DFT results

GeO2 [I-4m2, no. 119], under biaxial strain of +1% in the (100) plane
functional: PET-MAD-S 1.6 (machine-learned potential)
mean atomic volume: 17 Å3/atom
lab value: unstrained GeO2 (P42/mnm): volume 9.20 Å³/atom (diffraction)

GeSiTiZr [Pm, no. 6], under an applied pressure of 12 GPa
functional: PBEsol
mean atomic volume: 15 Å3/atom

AlGa2InO6 [Cm, no. 8]
functional: r2SCAN
mean atomic volume: 11 Å3/atom

arsenopyrite AsFeS
functional: PET-MAD-S 1.6 (machine-learned potential)
mean atomic volume: 14 Å3/atom
lab value: volume 14.62 Å³/atom (diffraction)

O8Si3Sn [P3, no. 143]
functional: rigid-ion Morse (force field)
mean atomic volume: 18 Å3/atom

paraguanajuatite (Bi2Se3)
functional: GFN1-xTB (tight binding)
mean atomic volume: 26 Å3/atom
lab value: volume 28.38 Å³/atom (diffraction)

NNbTa [P3m1, no. 156], uniaxial [0001] strain of -0.5%
functional: PET-OMAD-S (machine-learned potential)
mean atomic volume: 13 Å3/atom

STaTe [F-43m, no. 216]
functional: CHGNet 0.3.0 (machine-learned potential)
mean atomic volume: 26 Å3/atom

diamond-cubic Ge
functional: PET-OMAD-S (machine-learned potential)
mean atomic volume: 23 Å3/atom
lab value: volume 22.64 Å³/atom (298 K, diffraction)

CoIr2Si6 [P-3m1, no. 164]
functional: PBEsol
mean atomic volume: 14 Å3/atom

Br6K2Se [Fm-3m, no. 225], under biaxial strain of -1% in the (001) plane
functional: PET-OMAD-S (machine-learned potential)
mean atomic volume: 30 Å3/atom
lab value: unstrained Br6K2Se (Fm-3m): volume 30.91 Å³/atom (diffraction)

AlLa3 [Pm-3m, no. 221]
functional: r2SCAN
mean atomic volume: 31 Å3/atom

Mo2S3Te [P-6m2, no. 187], under biaxial strain of -2% in the (0001) plane
functional: MACE-MPA-0+D3(BJ) (machine-learned potential)
mean atomic volume: 19 Å3/atom

C3N3Ta4Ti2 [P-62m, no. 189]
functional: SevenNet-l3i5 (machine-learned potential)
mean atomic volume: 11 Å3/atom

Au4C3 [R-3m, no. 166]
functional: PBE
mean atomic volume: 15 Å3/atom

GaO3Y [R3c, no. 161]
functional: MACE-MPA-0 (machine-learned potential)
mean atomic volume: 12 Å3/atom

As2CCa3Hf [P-6m2, no. 187]
functional: MACE-MPA-0 (machine-learned potential)
mean atomic volume: 25 Å3/atom

Mo6PtAl [Pm-3]
functional: PBEsol
mean atomic volume: 15 Å3/atom

P2PbSi [R3m, no. 160], under an applied pressure of 1 GPa
functional: LDA
mean atomic volume: 24 Å3/atom

C2N3Ti5 [I4/mmm, no. 139], uniaxial [001] strain of -1.5%
functional: GFN1-xTB (tight binding)
mean atomic volume: 9 Å3/atom

Li2O [Pn-3m]
functional: revTPSS
mean atomic volume: 12 Å3/atom
lab value: Li2O (Fm-3m): volume 8.18 Å³/atom (diffraction)

CoGe2 [Cmce, no. 64], under an applied pressure of 2 GPa
functional: PET-OMAD-S (machine-learned potential)
mean atomic volume: 14 Å3/atom

Ge5C3 [Pmm2]
functional: GFN1-xTB (tight binding)
mean atomic volume: 15 Å3/atom

kotoite-type B2Mg3O6, under biaxial strain of -1.5% in the (010) plane
functional: PET-OMat-S (machine-learned potential)
mean atomic volume: 9 Å3/atom
lab value: unstrained B2Mg3O6 (Pnnm): volume 9.29 Å³/atom (diffraction)

MoN2Ta [P3m1, no. 156]
functional: PBEsol
mean atomic volume: 10 Å3/atom

GeN4Si2 [Pm, no. 6]
functional: MACE-MPA-0 (machine-learned potential)
mean atomic volume: 11 Å3/atom

MgO4SnZn2 [P-42m, no. 111]
functional: PBE
mean atomic volume: 14 Å3/atom

AlInN2 [Pmc21, no. 26], under biaxial strain of +0.8% in the (001) plane
functional: LDA
mean atomic volume: 13 Å3/atom

Br2Pb [P42/mnm, no. 136]
functional: PBE
mean atomic volume: 40 Å3/atom
lab value: Br2Pb (Pnma): volume 30.32 Å³/atom (diffraction)

Mo5W3 [Cmm2, no. 35]
functional: PBEsol
mean atomic volume: 16 Å3/atom

TaNbC2 [P-3m1]
functional: PET-OMAD-S (machine-learned potential)
mean atomic volume: 11 Å3/atom

IrMn [P4/mmm], +1.5% uniaxial strain along [110]
functional: MACE-MPA-0 (machine-learned potential)
mean atomic volume: 14 Å3/atom
lab value: unstrained IrMn (P4/mmm): volume 13.53 Å³/atom (diffraction)